Computed values

[r2SCAN+rVV10] trigonal tellurium (space group P3₁21, No. 152), external pressure of 3 GPa: min. optical phonon freq. at Γ (imag. as negative) = 88.02 cm^-1
[revPBE+D3(BJ)] B1 potassium fluoride, +2% strain along the [001] axis, no transverse cell relaxation: calculated minimum vertical band gap = 6.285 eV [lab value: unstrained KF (Fm-3m): optical gap 9.8 eV (lowest absorption peak)]
[PET-OMAD-S+D3(BJ) (machine-learned potential)] HfF2I2 (space group Cmmm), at 1.5 GPa: min. optical phonon freq. at Γ (imag. as negative) = 33.71 cm^-1
[SevenNet-0+D3(BJ) (machine-learned potential)] LuAP (space group R3c, No. 161), with the lattice vectors of InAlO₃: min. optical phonon freq. at Γ (imag. as negative) = 118.3 cm^-1
[GGA-PBEsol] WSnS₂Te₂ (space group Imm2, No. 44), biaxially strained by -0.5% in the (100) plane: density of states N(E) averaged over approximately E_F ± 0.4 eV = 0.453 states/eV per atom, elastic strain energy = 0.260 meV/atom, average in-plane stress (tensile positive) = -0.229 GPa
[GGA-PBEsol] TaWS₄, 2D slab, uniaxial strain of +0.75% in the sheet plane, transverse to the shortest primitive vector: in-plane strain perpendicular to the loading direction = -0.185 %
[GGA-PBE] Sn₂Pb₃Si₃ (space group Pm, No. 6), biaxially strained by -1.6% in the (001) plane: atomic volume = 31.3 Å3/atom
[PET-MAD-S 1.6 (machine-learned potential)] LiLaHfTiO₆ (space group F-43m, No. 216), external pressure of 5 GPa: atomic volume = 12.2 Å3/atom
[Stillinger-Weber (force field)] ordered Hg₀.₅Zn₀.₅S (space group P3m1, No. 156), biaxially strained by -0.8% in the (0001) plane: elastic strain energy = 1.213 meV/atom, average in-plane stress (tensile positive) = -1.086 GPa
[PET-MAD-S 1.6+D3(BJ) (machine-learned potential)] ordered Ge₀.₅Si₀.₅O₂ (space group Cmmm, No. 65), ε_[100] = +1.5%, uniaxial: atomic volume = 8.6 Å3/atom
[DFT-LDA] MgSnO₂ (space group Imma, No. 74): directionally averaged hole effective mass (harmonic mean) = 0.498 m_0
[GGA-PBEsol] ordered Ta₀.₂₅Nb₀.₇₅N (space group C2, No. 5): atomic volume = 10.7 Å3/atom
[r2SCAN+rVV10] CrSb (space group P63/mmc), on the lattice of TiSb: magnetization M = 1.57 μ_B/atom
[GGA-PBEsol] Ti₈Mo₄CN₃ (space group P-3m1, No. 164): atomic volume = 12.9 Å3/atom
[GGA-PBE] Tl₂CdTiTe₄ (space group I-42m, No. 121): atomic volume = 33.6 Å3/atom
[PET-OMAD-S (machine-learned potential)] In₆PAs₅ (space group P3m1, No. 156): G_Hill = 26.37 GPa, polycrystalline Young's modulus (Hill) = 68.23 GPa, second-order elastic constant C11 = 96.52 GPa, second-order elastic constant C12 = 37.26 GPa, second-order elastic constant C13 = 31.28 GPa, second-order elastic constant C33 = 103.3 GPa
[rev-vdW-DF2] Al₃B₅N₈ (space group C2, No. 5): electron effective mass = 1.00 m_0
[DFT-LDA] NiFe (space group Pmmn, No. 59): magnetization M = 1.54 μ_B/atom [lab value: Fe0.5Ni0.5 (alloy, Fm-3m): saturation moment per atom 1.69 μB (experimental value quoted from Swartzendruber et al.)]
[r²SCAN] MgTi₂O₄ (space group Fd-3m, No. 227), biaxially strained by -1% in the (001) plane: D_calc = 4.030 g cm⁻³, avg. NN distance r_NN = 1.977 Å, shortest bond length from Ti to its first coordination sphere = 2.051 Å, maximum distance from Ti to its first-shell neighbors = 2.058 Å, strain along the (001) plane normal = 1.137 % [lab value: unstrained MgTi2O4 (spinel, Fd-3m): density 4.05 g/cm³ (pycnometry)]
[MACE-MPA-0 (machine-learned potential)] holmium oxysulfide (space group P-3m1, No. 164): min. optical phonon freq. at Γ (imag. as negative) = 95.55 cm^-1
[GGA-PBEsol] YAlN2 (space group R-3m): electron effective mass = 0.31 m_0
[r²SCAN] InBSb₂ (space group P-4m2, No. 115), ε_[001] = -1.5%, uniaxial: atomic volume = 25.8 Å3/atom
[GGA-PBEsol] MnCo (space group P-6m2): atomic volume = 10.0 Å3/atom
[GGA-PBE] ordered Si₀.₅Ge₂.₅P₄ (space group Pm, No. 6) (remark: doubtful: it includes the strain energy of another functional's geometry): ΔE_f = 0.25 eV atom⁻¹
[GW (G₀W₀@LDA)] zinc-blende indium(III) phosphide, ε_[110] = +1.5%, uniaxial: calculated energy band gap = 1.07 eV [lab value: unstrained InP (F-43m): band gap 1.35 eV (300 K)]
[PET-OMat-S (machine-learned potential)] FeRhAl₂ (space group Fm-3m, No. 225): atomic volume = 12.6 Å3/atom
[PBE+D3(BJ)] Sn4S5Se3 (space group Cm), Cm order with 33% unlike pairs: ΔE_f = -0.46 eV atom⁻¹
[DFT-LDA] PtPdFe₂ (space group Pmmm, No. 47): density of states N(E) averaged over approximately E_F ± 0.2 eV = 0.703 states/eV per atom, average electron speed at the Fermi level = 4.163 10⁵ m/s, spin polarisation near the Fermi level = -48.67 %, largest local magnetic moment (spin contribution) = 2.909 Bohr magnetons
[r²SCAN] ordered Ta₀.₅Nb₀.₅P (space group Imm2, No. 44), ε_[010] = +4.5%, uniaxial: elastic strain energy = 24.90 meV/atom, σ (uniaxial, tension positive) = 11.10 GPa
[r²SCAN] rhenium ditelluride (space group Pnma, No. 62) (remark: doubtful: it includes the strain energy of another functional's geometry): ΔE_f = 0.01 eV atom⁻¹
[GGA-PBE] CoNiGeSi (space group P2₁/m, No. 11), +2% (010) biaxial strain, out-of-plane dimension fixed: density of states N(E) averaged over approximately E_F ± 0.2 eV = 0.391 states/eV per atom
[revPBE] manganese disilicide (space group I4/mcm, No. 140): density of states N(E) averaged over approximately E_F ± 0.2 eV = 0.629 states/eV per atom